Computed values

| Formula | Symmetry | System | Functional | Bulk elastic modulus [GPa] | observed |
|---|---|---|---|---|---|
| ZrSiC2 | P3m1 | - | PET-OMat-S+D3(BJ) (machine-learned potential) | 150 | - |
| HfZrTi2Si4 | #6 | - | PET-OMat-S (machine-learned potential) | 144 | - |
| Hf3TaO | Pm-3m | - | MACE-MPA-0 (machine-learned potential) | 202 | - |
| Sr4SeTeS2 | #65 | - | PET-OMat-S (machine-learned potential) | 40 | - |
| IrCoNi2Si2 | #99 | - | PBEsol | 236 | - |
| CaGa2S2Te2 | #5 | - | PET-OMAD-S+D3(BJ) (machine-learned potential) | 31 | - |
| W2V2CN3 | #6 | - | PBEsol | 333 | - |
| BaZrN2 | P4/nmm | - | PET-OMAD-S (machine-learned potential) | 104 | - |
| orthorhombic PbCl2 | - | at 4 GPa | r2SCAN | 54 | PbCl2 (Pnma): bulk modulus 34 GPa (powder, high-pressure XRD equation of state) |
| SrIrNiB2 | I-4m2 | - | PBEsol | 100 | - |
| Mn2InGe | I4mm | - | PET-OMat-S (machine-learned potential) | 73 | - |
| Ta2Mo | #164 | - | EAM (force field) | 208 | - |